Calculated properties

r2SCAN meta-GGA run on Al1 Ca1 Ga3 O7 (space group P1, #1) finished: highest phonon frequency at q = 0 for the cell used in the calculation = 878.0 cm^-1, energy relative to the composition-weighted average of CaGa4O7 and CaAl4O7 in their C2/c forms = 2.296 meV/atom
HISS run on Pt1 Ru1 (space group P4/mmm, #123), using the FePt cell parameters finished: computed band-gap energy = 0.0 eV
HSE06 hybrid DFT run on CsLiZnF6 (space group P312) finished: atomic volume = 17 Å³/atom
PET-OMat-S (machine-learned potential) run on C1 N1 Ti1 V1 (space group P2/m, #10) finished: formation energy per atom = -1.1 eV atom⁻¹
PBEsol+D3 run on Li1 Na1 O4 S1 (space group I-4, #82) finished: elastic constant C33 = 43.28 GPa, elastic constant C44 = 8.39 GPa, isotropic Poisson ratio (VRH) = 0.389, longitudinal sound velocity vl (polycrystalline) = 4.823 km/s, S-wave velocity of the polycrystalline material = 2.059 km/s, elastic Debye temperature θD = 291.9 K
r²SCAN+SOC run on As2 Eu1 Mg2 (space group P-3m1, #164) finished: computed band-gap energy = 0.0 eV
DFT (PBEsol) run on Ba1 Bi1 Na1 (space group F-43m, #216) (remark: doubtful: two programs disagree under PBEsol; without LO-TO splitting) finished: ω_max(Γ) = 122 cm^-1
SCAN0 run on ordered Mg0.8Zn0.2S0.6Se0.4 (space group R3m, #160), biaxial ε∥ = -0.5%, (0001) plane finished: computed band-gap energy = 4.3 eV
DFT (PBEsol) run on Ta3V2 (space group I4/mmm) finished: lowest optical phonon frequency at Γ (imaginary shown as negative) = 67.23 cm^-1
WC run on HfTaSi2C4 (space group P3m1) finished: density of electronic states g(E) within roughly 0.2 eV on either side of the Fermi level = 0.372 states/eV per atom
optB88-vdW run on Pt3 Si2 Sr1 (space group P6/mmm, #191) (remark: doubtful) finished: density of electronic states g(E) within roughly 0.2 eV on either side of the Fermi level = 0.495 states/eV per atom
HSE06 hybrid DFT run on A15 iron, biaxial ε∥ = +2.4%, (001) plane finished: computed band-gap energy = 0.0 eV [expt.: unstrained Fe (Im-3m): band gap = 0 eV (a metal, no gap)]
r2SCAN meta-GGA run on ordered In0.4Al0.6P (space group I-4m2, #119), pressurized to 2 GPa finished: lowest optical phonon frequency at Γ (imaginary shown as negative) = 59.09 cm^-1
rev-vdW-DF2 run on Ga1 Hf1 Sc1 Zn1 (space group P4mm, #99) finished: atomic volume = 18 Å³/atom
WC run on F6 W1 Zn1 (space group R-3, #148) finished: computed band-gap energy = 0.0 eV
PET-MAD-S 1.6 (machine-learned potential) run on Cu1 N2 Ti3 (space group P6_3/mmc, #194) (remark: without LO-TO splitting) finished: ω_max(Γ) = 567 cm^-1
DFT (PBEsol) run on scheelite calcium tungstate, uniaxially strained by -1% along [001] finished: computed smallest direct gap = 4.089 eV
r2SCAN meta-GGA run on In3 Ir1 Mg3 Ni2 (space group P-62m, #189) finished: formation energy per atom = -0.2 eV atom⁻¹
PET-OMAD-S (machine-learned potential) run on Bi1 Sc1 Zr1 (space group I4/mmm, #139) (remark: without LO-TO splitting) finished: ω_max(Γ) = 209 cm^-1
r²SCAN+D3(BJ) run on Mo1 O5 Si1 (space group C2/c, #15) finished: hole effective mass (harmonic mean over directions) = 4.252 mₑ, highest phonon frequency at q = 0 for the cell used in the calculation = 1077 cm^-1
r2SCAN meta-GGA run on LaCuOTe (space group P4/nmm) finished: calculated density = 7.022 g cm⁻³, mean NN distance = 2.524 Å, cell parameter a = 4.178 Å, c-axis length = 9.376 Å, average nearest-neighbor distance at the 4-coordinate La site = 2.401 Å [expt.: a = 4.181, c = 9.344 Å]
DFT (PBEsol) run on InGa2Al2N5 (space group Imm2) finished: hole effective mass (harmonic mean over directions) = 0.515 mₑ, Hill-averaged shear modulus GH = 93.66 GPa, Young's modulus (Voigt–Reuss–Hill average) = 239.6 GPa, isotropic Poisson ratio (VRH) = 0.279, empirical Vickers hardness estimate = 14.14 GPa
SevenNet-0 (machine-learned potential) run on La1 Ni1 Si2 (space group R3m, #160) finished: atomic volume = 19 Å³/atom
DFT (PBEsol) run on K3RbAu2Sb2 (space group Pm) finished: calculated density = 5.182 g cm⁻³, mean NN distance = 3.100 Å, cell parameter a = 6.447 Å, unit-cell edge length b = 6.487 Å, c-axis length = 6.727 Å, conventional unit cell angle β = 106.8 °